Computed values

| Crystal | Space group | Case | Functional | Computed band gap [eV] | observed |
|---|---|---|---|---|---|
| B2 CaTe | - | - | DFT (PBEsol) | 0.0 | CaTe (Fm-3m): optical gap = 4.1 eV |
| MgCd₂Te₃ | Cmc2₁ | uniaxial strain ε = -2.25% along [001] | r2SCAN+D3(BJ) | 1.9 | - |
| Pb2HgSn3Se6 | C2/m | - | DFT (PBEsol) | 0.0 | - |
| Rb₂Ag₂TiSe₄ | C222 | same cell size and shape as K₂Ag₂TiSe₄ | HSE06 hybrid DFT | 2.1 | - |
| Cu3TaS3Te | R3m | +2.25% shear strain between [0001] and [1-100] | DD-RSH-CAM | 2.9 | - |
| TiFeCoGa | F4̄3m | - | vdW-DF3-opt2 | 0.0 | - |
| Hg₂ZnSeTe₂ | Cm | - | HSE06 hybrid DFT | 0.4 | - |
| Re₂CoSn₃ | Cmmm | - | HSE03 | 0.0 | - |